Computed values

Task: estimate the PBEsol+DMFT result for MgZrNi2 [Fm-3m] (+2.25% shear strain between [001] and [110]).
Answer: theoretical E_gap 0.00 eV

Q: What does PET-MAD-S 1.6 (machine-learned potential) give for Mg3BN3 [P4/mmm] (-1% biaxial strain in the (001) plane)?
A: The atomic volume is 10.5 A^3/atom.
When unstrained Mg3BN3 (P63/mmc) is measured, the volume is 12.46 Å³/atom (diffraction).

Q: What does LDA give for BaHgGa2Al [I-4m2]?
A: The atomic volume is 22.3 A^3/atom.

Q: What does PBEsol give for GaSbO4 [P21/c] (remark: without LO-TO splitting)?
A: The highest Γ-point phonon frequency is 768 cm-1.

Task: estimate the LDA result for CaGa3 [Pm-3m].
Answer: incompressibility 56 GPa

Task: estimate the PBEsol result for Zn5S2Se3 [I-4m2].
Answer: ΔEf -0.72 eV per atom

Q: What does PET-OMat-S (machine-learned potential) give for SrMg4Sc [F-43m] (+2.4% uniaxial deformation along [110])?
A: The min. optical phonon freq. at Γ (imag. as negative) is 99.91 cm-1.

Q: What does HSE06 give for HfNbV4 [F-43m] (remark: without LO-TO splitting)?
A: The highest Γ-point phonon frequency is 242 cm-1.